C12H8AgF6N6P (P-1): theory against experiment

Volume
- calculated, r2SCAN+rVV10: 10.73 Å³/atom
- lab: 11.26 Å³/atom (110 K, diffraction)